Computed values

Q: What does MACE-MPA-0 (machine-learned potential) give for AgCu2InSn8 (I4/mmm, No. 139) (remark: without LO-TO splitting)?
A: The highest optical phonon frequency at Γ is 126 cm⁻¹.

Task: estimate the r²SCAN result for N6Nb4VZr (R3, No. 146).
Answer: enthalpy of formation -1.4 eV atom⁻¹

Q: What does PBEsol give for Mg3Y2Zr (P4/mmm, No. 123)?
A: The enthalpy of formation is 0.0 eV atom⁻¹.

Task: estimate the HSE06 result for BaGa2Te4 (P4/nbm, No. 125).
Answer: calculated E_g 1.3 eV

Q: What does PBEsol give for Na2CoSnO4 (P2/m)?
A: The average volume per atom is 11 Å3/atom.

Task: estimate the PBEsol result for Mo2NiTi3 (P4/mmm, No. 123) (lattice parameters set to Ti3Mo2Al values).
Answer: phonon-limited basal-plane resistivity at 300 K 33.63 micro-ohm cm, phonon resistivity ρ_ph parallel to c at T = 300 K 57.78 micro-ohm cm, λ_ep 0.870 and average distance an electron travels between collisions at 300 K 2.329 nm

Q: What does r2SCAN+SOC give for beta-O2Pb (biaxial ε_∥ = +0.5%, (110) plane)?
A: The average volume per atom is 14 Å3/atom.
Measurements on unstrained O2Pb (P42/mnm) find a volume of 13.87 Å³/atom (diffraction).

Task: estimate the PBEsol result for Cr2V (Fd-3m, No. 227).
Answer: N(E) within ~0.4 eV of E_F 1.246 states/eV per atom and largest normal-mode wavenumber at the simulation cell's Brillouin-zone center 474.6 cm⁻¹

Task: estimate the PET-OMat-S (machine-learned potential) result for MgZn4S3Te2 (Imm2) (-2% uniaxial strain along [100]).
Answer: average volume per atom 24 Å3/atom

Task: estimate the HSE06 result for HNaSe (I4mm, No. 107).
Answer: calculated E_g 3.1 eV

Q: What does rMS-RPBEl give for Ag2CdSe4Si (I-42m, No. 121)?
A: The m_h* (harmonic average over directions) is 0.746 mₑ.

Task: estimate the MGGAC result for MgNOSc (P4/mmm, No. 123) (at p = 7.5 GPa).
Answer: calculated direct gap E_g,dir 1.538 eV

Q: What does HSE06 give for AuIr3 (R-3m, No. 166) (biaxial ε_∥ = +2%, (0001) plane)?
A: The N(E) within ~0.2 eV of E_F is 0.712 states/eV per atom, the mean Fermi velocity ⟨v_F⟩ is 6.461 10⁵ m/s, the strain energy per atom is 22.07 meV/atom and the mean biaxial stress (tension positive) is 11.27 GPa.

Q: What does DD-r2SCANH give for Ga2GeMgO6 (R3, No. 146) (lattice parameters set to MgGa2SnO6 values)?
A: The calculated direct gap E_g,dir is 5.524 eV.

Task: estimate the rVV10 result for C3GeSi (R-3m, No. 166).
Answer: incompressibility 189 GPa

Q: What does PBEsol give for O10Pb4Zr3 (I4/mmm, No. 139)?
A: The effective mass of electrons is 0.39 mₑ.

Q: What does optPBE-vdW give for AgPdY2 (P4/mmm, No. 123)?
A: The average volume per atom is 23 Å3/atom.

Task: estimate the PBEsol result for CoCu2O4Pb (P4/mmm, No. 123).
Answer: N(E) within ~0.2 eV of E_F 0.573 states/eV per atom, near-E_F spin polarization -67.08 %, VRH shear modulus G 28.54 GPa, VRH-averaged elastic modulus E 77.60 GPa, c11 275.9 GPa and c12 156.9 GPa

Q: What does r2SCAN+rVV10 give for MgMnNi4Au2N2 (I4/mmm) (-2% biaxial strain in the (100) plane) (remark: not the ground state)?
A: The average volume per atom is 11 Å3/atom.

Task: estimate the HSE12 result for AlCOY (R-3m, No. 166).
Answer: Debye temperature derived from elastic moduli 709.6 K

Q: What does mBEEF give for orthorhombic LaInO3 (Pnma) (-2.25% uniaxial strain along [100])?
A: The strain energy per atom is 4.310 meV/atom and the longitudinal stress in uniaxial tension (+) or compression (−) is -3.793 GPa.

Q: What does r²SCAN give for AgPt2Zn (Pmmm, No. 47)?
A: The N(E) within ~0.2 eV of E_F is 0.317 states/eV per atom, the mean Fermi velocity ⟨v_F⟩ is 8.616 10⁵ m/s, the directionally averaged bare plasma frequency is 6.904 eV and the mean ρ_0 × λ over crystal directions is 10.06 10⁻¹⁶ Ω m².

Task: estimate the PBEsol result for AlCuS2 (P-4m2, No. 115) (at p = 9 GPa).
Answer: calculated direct gap E_g,dir 1.897 eV
In the lab, AlCuS2 (I-42d) at ambient pressure shows a band gap of 3.58 eV (single crystal, A exciton series limit, low temperature, exciton reflectivity).

Task: estimate the r2SCAN+SOC result for NNbV2 (C2/m, No. 12).
Answer: enthalpy of formation -0.8 eV atom⁻¹

Task: estimate the PBEsol result for MoTaW4 (Cmmm).
Answer: average volume per atom 16 Å3/atom

Task: estimate the MACE-MPA-0 (machine-learned potential) result for BGaP2 (R3m, No. 160).
Answer: VRH shear modulus G 46.08 GPa, VRH-averaged elastic modulus E 119.1 GPa, c11 143.6 GPa, c12 54.45 GPa, c13 64.03 GPa and c33 228.7 GPa

Task: estimate the r²SCAN result for HfZr2NbN4 (Pmm2).
Answer: calculated E_g 0.0 eV

Q: What does r²SCAN give for tetragonal scheelite BiO4V?
A: The a is 5.121 Å, the c-axis lattice parameter is 11.62 Å, the D_calc is 7.059 g cm⁻³, the ⟨d_NN⟩ is 1.841 Å, the minimum first-shell distance around V is 1.723 Å and the longest center-to-vertex distance in the V coordination polyhedron is 1.723 Å.
In the lab, BiO4V (I41/a) shows a = 5.147, c = 11.722 Å (tetragonal scheelite type). In the lab, BiO4V (pucherite, Pbcn) shows a density of 6.57 g/cm³.

Task: estimate the rev-vdW-DF2 result for AlSiTe (R-3m, No. 166).
Answer: minimum optical phonon frequency ω_min at the Γ point (imaginary modes negative) 43.77 cm⁻¹

Q: What does HSE06 give for MnSe (R-3m)?
A: The average volume per atom is 20 Å3/atom.
Measurements on MnSe (P63mc) find a volume of 24.70 Å³/atom (diffraction).

Task: estimate the PBEsol result for HfN2OZr (I4mm, No. 107).
Answer: enthalpy of formation -2.3 eV atom⁻¹

Task: estimate the r²SCAN result for F6PdRb2 (Fm-3m, No. 225).
Answer: D_calc 4.209 g cm⁻³, ⟨d_NN⟩ 2.166 Å, a 8.516 Å and avg. 1NN shell distance (F site) 1.923 Å
As measured, it has a = 8.57 Å (cubic, X-ray powder diffraction).